Sc3Te2Se [#164] was studied in HSE06, where its calculated Eg equals 0.00 eV.
La2AgSi [Fm-3m] was studied in WC (remark: without LO-TO splitting), where its highest Γ-point phonon frequency equals 189 cm-1.
La4Pt2Cu5Ag [#42] was studied in PET-OMat-S (machine-learned potential), where its formation enthalpy equals -0.51 eV per atom.
Within r²SCAN+D3(BJ), Nb2O2IBr3 [#1] (uniaxial strain ε = +1% along [010]) is found to have an atomic volume of 24.1 Å³/atom.
Within r2SCAN, rock-salt potassium fluoride (-1.6% equibiaxial strain in (111)) (remark: without LO-TO splitting) is found to have a highest Γ-point phonon frequency of 208 cm-1. In experiments on unstrained KF (Fm-3m), the highest zone-centre phonon is 185.8 cm⁻¹.
CsBa2TlI6 [#146] was studied in PBEsol (remark: without LO-TO splitting), where its highest Γ-point phonon frequency equals 103 cm-1.
LuTaO4 [I41/a] was studied in HSE06, where its calculated Eg equals 6.04 eV.
Ca4SeS5 [#8] was studied in PBEsol, where its bulk modulus K equals 50 GPa.
Within PBE0, Ga2SSe2 [#9] is found to have a calculated min. direct gap of 3.284 eV.
Within SevenNet-l3i5 (machine-learned potential), Sr5EuMg2Ag4 [#139] is found to have a shear modulus (VRH average) of 12.19 GPa, a Young's modulus (Voigt–Reuss–Hill average) of 31.28 GPa, a C11 of 40.71 GPa, a C12 of 14.31 GPa, a C13 of 17.41 GPa and a C33 of 36.84 GPa.
Within WC, Ti3MnFe2 [P4/mmm] is found to have an average DOS within approximately ±0.2 eV of the Fermi level of 0.556 states/eV per atom, a spin polarization near the Fermi level of -40.39 % and a maximum local spin moment of 0.640 μB.
LiMgH3 [#161] (strained +1.5% in shear between [11-20] and [1-100]) was studied in LDA, where its E_strained − E_unstrained equals 0.219 meV per atom and its τ_shear equals 0.523 GPa.
Within r2SCAN, Ru2NiAl3 [P-3m1] (+4.5% biaxial strain in the (0001) plane, other dimensions held) is found to have a lowest zone-centre optic mode frequency (negative when imaginary) of 156.7 cm-1.
Au2SnSb [#160] was studied in PBEsol, where its lowest zone-centre optic mode frequency (negative when imaginary) equals 66.50 cm-1.
Within PET-MAD-S 1.6 (machine-learned potential), RaAlInTe4 [#23] (uniaxial strain ε = -2.4% along [100]) is found to have a lowest zone-centre optic mode frequency (negative when imaginary) of 18.37 cm-1.
BaCrNiAs2 [I-4m2] (+3.6% biaxial strain in the (100) plane) was studied in PBEsol+SOC, where its net magnetic moment μ equals 0.41 Bohr magnetons per atom.
Within r2SCAN, Ga7As4Sb3 [#160] (pressurized to 8 GPa) is found to have a lattice parameter along the a axis of 4.012 angstrom, a c of 68.95 angstrom, a calculated density of 5.978 g cm⁻³, a mean nearest-neighbour (NN) spacing of 2.417 angstrom, a d_min(As–first shell) of 2.374 angstrom and a maximum distance from As to its first-shell neighbors of 2.429 angstrom.
Within BEEF-vdW, Cs2AgAuTe2 [#187] is found to have a lowest zone-centre optic mode frequency (negative when imaginary) of 28.02 cm-1.
LuMgNO [#123] (+1% equibiaxial strain in (110)) was studied in PET-OMAD-S (machine-learned potential), where its E_strained − E_unstrained equals 2.596 meV per atom and its direction-averaged in-plane stress σip (positive for tension) equals 3.423 GPa.
Within r²SCAN+rVV10+SOC, ZrHf2Se4Te2 [P3m1] is found to have an atomic volume of 27.1 Å³/atom.
Ti2ZrVGe2 [#115] was studied in PET-OMat-S (machine-learned potential), where its lowest zone-centre optic mode frequency (negative when imaginary) equals 105.7 cm-1.
Ba5P4 [#64] (-1.5% equibiaxial strain in (001)) was studied in PBEsol (remark: doubtful), where its ε(0) equals 26.2.
Zr4Ta4CuAu3 [#107] was studied in r2SCAN, where its calculated Eg equals 0.00 eV.
Within vdW-DF3-opt2, LaMo2Ge2C [#123] is found to have a formation enthalpy of -0.46 eV per atom.
Al7As2Sb5 [#160] was studied in HISS+SOC, where its atomic volume equals 27.1 Å³/atom.
cobalt disilicide [#140] (pressurized to 4.5 GPa) was studied in SCAN+rVV10, where its average DOS within approximately ±0.2 eV of the Fermi level equals 0.306 states/eV per atom.
BaVPO6 [P312] was studied in PBEsol, where its C13 equals 61.32 GPa, its C33 equals 160.2 GPa, its C44 equals 41.12 GPa, its Hill-averaged Poisson ratio equals 0.323, its polycrystalline P-wave velocity equals 6.423 km/s and its shear sound speed (polycrystalline) equals 3.282 km/s.
Within HISS, AgAu5Ga2 [#139] (remark: doubtful: it relaxed to a cell whose proportions differ from the given one's by over 8%) is found to have a calculated Eg of 0.00 eV.
Within PET-OMat-S (machine-learned potential), IrNiCuAl3 [#99] is found to have a shear modulus (VRH average) of 76.39 GPa, a Young's modulus (Voigt–Reuss–Hill average) of 197.7 GPa, a C11 of 239.4 GPa, a C12 of 119.3 GPa, a C13 of 131.9 GPa and a C33 of 198.3 GPa.
Within HSE06, Cs2WO4 [I-42m] is found to have a calculated density of 3.643 g cm⁻³, a mean nearest-neighbour (NN) spacing of 2.125 angstrom, a lattice parameter along the a axis of 6.915 angstrom, a c of 9.792 angstrom and a Cs-site bond length averaged over the 4 nearest neighbours of 3.000 angstrom.
Pt2Rh3Al5 [#123] was studied in r2SCAN, where its average DOS within approximately ±0.2 eV of the Fermi level equals 0.392 states/eV per atom.
Within AM05, AgPdAl2 [#225] is found to have a formation enthalpy of -0.48 eV per atom.